| crystal | space group | functional | result | measured |
|---|---|---|---|---|
| Ir2NiTa | Ama2, orthorhombic | DFT-r2SCAN | volume 14.0 Å3/atom | - |
| AlGeTe | P-3m1, trigonal | DFT-HSE06 | calculated band gap 1.28 eV | - |
| TiVF6 | P-31c | DFT-PBE | magnetization M 0.38 μ_B/atom | - |
| Ca2P2S6 | P21/c, monoclinic | DFT-r2SCAN | formation energy from the elements -1.25 eV/atom | - |
| InAl4As5 | I-4 | DFT-r2SCAN | magnetization M 0.00 μ_B/atom | - |
| LiRhIrAs | P4/nmm | the learned potential PET-MAD, at its own relaxed structure and not DFT's | V_0 (MLIP-relaxed structure) 12.72 Å3/atom; formation energy ΔE_f with structures relaxed and evaluated by a machine-learned interatomic potential -0.420 eV/atom; machine-learned force field energy above the hull of competing phases at MLFF-optimised geometries 108 meV/atom | - |
| KReN2 | P63/mmc | r2SCAN+rVV10 | incompressibility 193 GPa | - |
| LiAsSe2 | P21/c, monoclinic | DFT-HSE06 | calculated minimum direct band gap 2.58 eV | LiAsSe2 (Cc): band gap 1.11 eV (powder) |
| Ga2Zn15La2 | R-3m, rhombohedral | DFT-r2SCAN | magnetization M 0.00 μ_B/atom | - |
| In2AuLiSe4 | C2/m, monoclinic | r2SCAN+rVV10 | magnetization M 0.00 μ_B/atom | - |
| SiNH | Pmn21, orthorhombic | DFT-r2SCAN | formation energy from the elements -0.73 eV/atom | - |
| Cs3ZnP2H | Cm | DFT-r2SCAN | volume 41.0 Å3/atom | - |
| Al3LaCa2Si3 | P-62m, hexagonal | DFT-r2SCAN | mass per unit volume 3.13 g/cm3; decomposition energy (negative if stable) 10 meV/atom; atomization energy per atom 4.19 eV/atom; density of states at the Fermi energy 0.33 per eV per atom | - |
| CoHgO2 | Fdd2, orthorhombic | r2SCAN+U | volume 16.6 Å3/atom | - |
| Cr3Ag4K2O12 | P1, triclinic | DFT-r2SCAN | formation energy from the elements -1.47 eV/atom | - |
| IrBa2O4 | I4/mmm, tetragonal | HSE06+D3 | magnetization M 0.00 μ_B/atom | - |